Simulation summary

formula  symmetry  system  measured  method  volume [Å3/atom]
CuGaCl4  I-4  -  CuGaCl4 (P-42c): volume = 24.90 Å³/atom (288 K, diffraction)  SOGGA  25
ZrTaAlC  P63mc  -  -  HSE  16
InAl2P2As  I-4m2  -1.2% uniaxial strain along [110]  -  PET-OMAD-S (machine-learned potential)  23
Mg2Y  I4/mmm  -  Mg2Y (P63/mmc): volume = 25.47 Å³/atom (diffraction)  DFT-LDA  24